Al1 Hf1 in #187, +2% uniaxial strain along [1-100] | MS2 | calculated band gap 0.0 eV
WMoSe4 in Pmmn | HSEsol | calculated band gap 1.3 eV; vs experiment: Mo0.5W0.5Se2 (monolayer, P63/mmc): optical gap 1.65 eV (monolayer, 12 K, photoluminescence)
Ni6 Sb1 Se2 in #107 | PW91 | calculated band gap 0.0 eV
Cd4S3Se in P3m1, at 8 GPa | HSE06@PBE | calculated band gap 1.8 eV
Sn3PO4F3 in R3, +0.5% biaxial strain in the (0001) plane | LDA | calculated band gap 3.7 eV; vs experiment: unstrained Sn3PO4F3 (R3): band gap 4.31 eV (powder, 295 K, diffuse reflectance)
Ge1 N4 Si2 in #6 | PBEsol | calculated band gap 3.5 eV
α-Sn in Fd-3m, -1% biaxial strain in the (001) plane | LAK | calculated band gap 0.0 eV; vs experiment: unstrained Sn (α, Fd-3m): band gap 0.0 eV (300 K)
As1 Na1 in #19, at 1 GPa | PBE0@PBE (remark: doubtful: the cell may not be fully relaxed) | calculated band gap 1.7 eV
Ca1 F3 Hg1 in #161 | r2SCAN | calculated band gap 0.0 eV
Ru3 Sb1 in #221 | PBEsol | calculated band gap 0.0 eV
Pt1 S1 Se1, isolated sheet | r2SCAN | calculated band gap 1.8 eV
double perovskite Sr₂AlSbO₆ | HSE06@PBE | calculated band gap 3.6 eV